r²SCAN run on CaAl2ZrO6 [R32, no. 155] (remark: doubtful) finished: m_e* = 1.40 m₀
PET-OMAD-S (machine-learned potential) run on In4GaBP6 [Cm, no. 8] finished: formation energy = -0.11 eV/atom
GGA-PBE run on GaSc3N4 [Pmm2, no. 25], at a pressure of 2 GPa finished: volume = 12.9 Å³ per atom
GGA-PBEsol run on YPb2NbO6 [Amm2, no. 38] finished: calculated lowest direct bandgap = 3.026 eV
PET-OMat-S (machine-learned potential) run on η-Cu2In [P63/mmc], at 6 GPa finished: volume = 14.6 Å³ per atom
r2SCAN+rVV10 run on α-cristobalite SiO2 finished: volume = 13.5 Å³ per atom; vs measured: volume = 14.27 Å³/atom (diffraction)
PBE+U run on CrP3O9 [Cc, no. 9] finished: magnetic moment = 0.00 Bohr magnetons per atom
PET-OMat-S (machine-learned potential) run on Cs4Si3S3 [Fmm2, no. 42] finished: volume = 36.9 Å³ per atom
PBE+D3(BJ) run on Cu3Ti-type Cu3Sn, ε_biax = +1.2% in the (001) plane finished: density of states N(E) averaged over approximately E_F ± 0.2 eV = 0.265 states/eV per atom
GGA-PBEsol run on Pb2SnTiO6 [P4mm, no. 99] finished: lowest optical-branch frequency at the BZ center (negative for an imaginary mode) = 27.31 cm^-1
GGA-PBEsol run on Ru3Rh [R-3m, no. 166] finished: density of states N(E) averaged over approximately E_F ± 0.2 eV = 1.038 states/eV per atom, Fermi-surface average of v_F = 5.719 10⁵ m/s, direction-averaged ω_p = 9.153 eV, in-plane Drude plasma frequency = 9.672 eV, ω_p ∥ c = 8.015 eV, ρ × λ (directional average) = 4.089 10⁻¹⁶ Ω m²
HSE06@PBE run on KAgI2 [P-3m1] finished: calculated lowest direct bandgap = 3.435 eV
GGA-PBEsol run on IrWO5 [Amm2] finished: volume = 12.9 Å³ per atom
rVV10 run on NbSnTe4 [P3m1, no. 156], ε_biax = -0.75% in the (0001) plane finished: volume = 30.9 Å³ per atom
WC run on SnTi3Se8 [P-4, no. 81] finished: directionally averaged hole effective mass (harmonic mean) = 1.243 m₀
revPBE+D3(BJ) run on La4CuInO8 [C2/m, no. 12] (remark: doubtful: the gap is so narrow that the bands may be inverted) finished: directionally averaged hole effective mass (harmonic mean) = 1.094 m₀
GGA-PBEsol run on W2Ta3 [Fmmm, no. 69] finished: lowest optical-branch frequency at the BZ center (negative for an imaginary mode) = 70.06 cm^-1
GGA-PBEsol run on Sb3InO4Se2 [Amm2, no. 38] finished: crystallographic density D_x = 7.037 g/cm³, average nearest-neighbor distance = 2.340 angstrom, a = 5.239 angstrom, unit cell dimension b = 5.240 angstrom, cell parameter along the c axis = 12.07 angstrom, average distance from the Sb site to its 4 nearest neighbors = 2.195 angstrom
AM05 run on NbSSe [P3m1], +2.4% biaxial strain in the (0001) plane (remark: doubtful) finished: density of states N(E) averaged over approximately E_F ± 0.4 eV = 0.722 states/eV per atom
r²SCAN run on MnSe [P6_3/mmc, no. 194], [0001] axis strained uniaxially by +1% finished: lowest optical-branch frequency at the BZ center (negative for an imaginary mode) = 94.00 cm^-1
GGA-PBE run on Y2Sc2InN5 [I4/mmm], +1% biaxial strain in the (001) plane, other dimensions held finished: energy relative to the unstrained structure = 3.046 meV atom⁻¹, mean in-plane stress (negative in compression) = 3.801 GPa
WC run on Hf2ZrS6, ultrathin sheet (remark: doubtful) finished: m_e* = 0.43 m₀
rigid-ion Morse (force field) run on MgZnO2 [P3m1, no. 156], P3m1 ordered phase, 50% dissimilar pairs finished: energy relative to the P3m1 ordering with 25% unlike pairs = -0.233 meV atom⁻¹
r²SCAN run on rock-salt SnTe [Fm-3m, no. 225], at a pressure of 3 GPa finished: calculated bandgap energy = 0.00 eV; vs measured: SnTe (NaCl type, Fm-3m) at ambient pressure: band gap = 0.18 eV (at L)
rev-vdW-DF2 run on MoReS2Se2 [P-6m2] finished: calculated bandgap energy = 0.00 eV
GGA-PBEsol run on SiGe [R3m, no. 160] finished: volume = 21.3 Å³ per atom
GFN1-xTB (tight binding) run on Al3P2As [P3m1], +0.5% uniaxial strain along [0001] finished: volume = 21.5 Å³ per atom
AM05 run on PbCd2SSe2 [P-3m1, no. 164] (remark: doubtful: the gap is so narrow that the bands may be crossed or inverted) finished: calculated lowest direct bandgap = 0.900 eV
rev-vdW-DF2 run on YGaN2 [R-3m, no. 166] (remark: without LO-TO splitting) finished: highest phonon wavenumber at q = 0 (without LO–TO splitting) = 573 cm^-1
PET-MAD-S 1.6 (machine-learned potential) run on NbP [P6_3/mmc, no. 194] finished: formation energy = -1.05 eV/atom
GGA-PBE run on GaAlN2 [P3m1, no. 156], ε_biax = -1.2% in the (0001) plane finished: a = 3.134 angstrom, cell parameter along the c axis = 20.68 angstrom, crystallographic density D_x = 4.710 g/cm³, average nearest-neighbor distance = 1.914 angstrom, distance from gallium to the closest atom in its first coordination shell = 1.934 angstrom, longest Ga bond length in the first coordination shell = 1.981 angstrom
r²SCAN run on ZrTa2NbN4 [Cmmm, no. 65] finished: volume = 11.0 Å³ per atom